Simulation summary

compound & space group & functional & remark & result & expt. \\
\hline
orthorhombic selenium dioxide & P2_12_12_1, #19 & rev-vdW-DF2 & - & volume per atom 14.5 Å³ per atom & SeO2 (P42/mbc): volume = 14.75 Å³/atom (286 K, diffraction) \\
Cd4HgS4Te & I-4m2 & r²SCAN+D3(BJ)-ATM & - & calculated smallest valence-to-conduction band gap at the same k-point 0.691 eV & - \\
tetragonal ordered Ba2As0.5P0.5 & P4/mmm, #123 & HSE06 & - & calculated electronic band gap 0.00 eV & - \\
trigonal AsS2Y3 & P-3m1, #164 & PET-OMat-S (machine-learned potential) & without LO-TO splitting & ω_max(Γ) 266 cm⁻¹ & - \\